Q: What does DD-r²SCANH with spin-orbit coupling give for ZnBe2Te3 (Cc, monoclinic)?
A: The calculated band gap is 2.79 eV.

Task: estimate the HSE06 result for KTiIO6 (P312, trigonal).
Answer: calculated band gap 3.82 eV

Task: estimate the r²SCAN+U result for TiV2O4 (C2/m).
Answer: calculated band gap 0.00 eV

Q: What does HSE06 give for Ga2VO4 (Imma, orthorhombic)?
A: The calculated band gap is 0.50 eV.

Experimentally, RbYS2 (R-3m) has an optical gap of 4.04 eV (at room temperature, from photoluminescence excitation spectra, on an Eu-doped single crystal).
Q: What does r²SCAN+rVV10 give for RbYS2 (R-3m, rhombohedral)?
A: The calculated band gap is 2.65 eV.

Q: What does r2SCAN give for Hf2Al3 (Fdd2, orthorhombic)?
A: The calculated band gap is 0.00 eV.

Q: What does G0W0 with spin-orbit coupling give for ZrGe2O6 (P-31m, trigonal)?
A: The calculated band gap is 5.87 eV.

Q: What does r²SCAN+D4 give for Ge3TeSe2 (Cm, monoclinic)?
A: The calculated band gap is 0.47 eV.

In experiments on CrSBr (Pmmn), the band gap is 1.54 eV (FeOCl-type layered, scanning tunnelling spectroscopy).
Task: estimate the r²SCAN+rVV10 result for CrSBr (chromium sulfide bromide) (Pmmn, orthorhombic).
Answer: calculated band gap 0.90 eV

Task: estimate the HSE06 result for Pb3CoSn12Te16 (R3m, rhombohedral).
Answer: calculated band gap 0.00 eV

Task: estimate the r²SCAN+U+rVV10 result for CuGa2(SeO3)4 (P2_1/c, monoclinic).
Answer: calculated band gap 2.39 eV

Task: estimate the DD-RSH-CAM with spin-orbit coupling result for K2CdTe2 (Ibam, orthorhombic).
Answer: calculated band gap 3.25 eV

Task: estimate the DD-r²SCANH with spin-orbit coupling result for HfSnO4 (P2/c, monoclinic).
Answer: calculated band gap 6.28 eV

Task: estimate the HSE06 result for Y7Cu3Te12 (P1, triclinic).
Answer: calculated band gap 1.10 eV

Q: What does HSE06 with spin-orbit coupling give for CaBi2O5 (Pbca, orthorhombic)?
A: The calculated band gap is 1.70 eV.

Task: estimate the HSE06 result for Ca11Mg(O2)6F12 (P1, triclinic).
Answer: calculated band gap 5.63 eV

Experimentally, ZrSiO4 (I41/amd) has a band gap of 7.1 eV (estimate from synchrotron-excited luminescence spectra).
Task: estimate the GW (G0W0 from r²SCAN) result for zircon (ZrSiO4) (start: r²SCAN).
Answer: calculated band gap 7.30 eV

Q: What does DD-r²SCANH with spin-orbit coupling give for Ga2GeTe (I-42d, tetragonal)?
A: The calculated band gap is 0.94 eV.

Task: estimate the HSE06 result for Ca6TiO8 (Fm-3m).
Answer: calculated band gap 5.25 eV

Q: What does r2SCAN give for Pt15HgSi24 (P3m1, trigonal)?
A: The calculated band gap is 0.00 eV.

Q: What does HSE06 give for RbSn3As3 (Pnma)?
A: The calculated band gap is 0.99 eV.

Q: What does r²SCANh give for AlGeTe (R-3m)?
A: The calculated band gap is 1.38 eV.

Task: estimate the HSE06 result for ZrTi2O6 (P1, triclinic).
Answer: calculated band gap 4.44 eV

Task: estimate the r2SCAN result for Ba3Mn2S6 (I4/mmm).
Answer: calculated band gap 0.00 eV

Task: estimate the G0W0 with spin-orbit coupling result for SrSnGeO5 (P-1, triclinic).
Answer: calculated band gap 5.11 eV

Task: estimate the r2SCAN result for Ba16RhZr3Ti12O48 (R3m, rhombohedral).
Answer: calculated band gap 0.37 eV

Q: What does r2SCAN give for Hf2CuN (P6_3/mmc, hexagonal)?
A: The calculated band gap is 0.00 eV.

Q: What does r2SCAN give for Ba2Y2O5 (C2/m, monoclinic)?
A: The calculated band gap is 3.35 eV.

Q: What does HSE06 give for La3BeAlS7 (P6_3, hexagonal)?
A: The calculated band gap is 3.85 eV.

Task: estimate the r²SCANh result for Sr8Hf7TiN16 (C2/m).
Answer: calculated band gap 1.10 eV

Q: What does DD-RSH-CAM with spin-orbit coupling give for Mg3ZnSe4 (P-43m, cubic)?
A: The calculated band gap is 3.93 eV.

Task: estimate the HSE06 result for Bi15PtV16O64 (I-4m2).
Answer: calculated band gap 2.08 eV